{"compound": "LiZrPdAl", "space_group": "F-43m", "method": "RPA@r2SCAN", "formation energy [eV per atom]": -0.66}
{"compound": "TiNbGe2As2", "space_group": "P4mm", "method": "SevenNet-0 (machine-learned potential)", "shear modulus (Hill average) [GPa]": 44.75, "Young's modulus (Hill average) [GPa]": 119.9, "elastic constant C11 [GPa]": 179.6, "elastic constant C12 [GPa]": 113.7, "elastic constant C13 [GPa]": 79.12, "elastic constant C33 [GPa]": 220.6}
{"compound": "PbO2 (lead dioxide)", "space_group": "Pnnm", "system": "under an applied pressure of 4.5 GPa", "method": "r2SCAN meta-GGA", "volume [Å³ per atom]": 13.7, "experimental value": "PbO2 (P42/mnm) at ambient pressure: volume = 13.88 Å³/atom (diffraction)"}
{"compound": "Cs2TiSe3", "space_group": "Cmcm", "system": "under biaxial strain of -2% in the (010) plane", "method": "PET-MAD-S 1.6 (machine-learned potential)", "remark": "without LO-TO splitting", "highest zone-center phonon frequency [cm⁻¹]": 347}
{"compound": "InCuHgSiS4", "space_group": "I-4", "method": "DFT (PBEsol)", "lowest optical phonon at the zone centre (negative if imaginary) [cm⁻¹]": 19.47}
{"compound": "LaYPd2", "space_group": "Fm-3m", "method": "r2SCAN+SOC", "density of states within about 0.2 eV of the Fermi level [states/eV per atom]": 0.638, "mean Fermi velocity [10⁵ m/s]": 6.001}
{"compound": "Sc2TiN", "space_group": "Immm", "method": "DFT (PBEsol)", "bulk modulus [GPa]": 104}
{"compound": "BaLaZnNbO6", "space_group": "P1", "method": "HSE06 hybrid DFT", "remark": "doubtful", "mean electron effective mass [electron masses]": 1.66}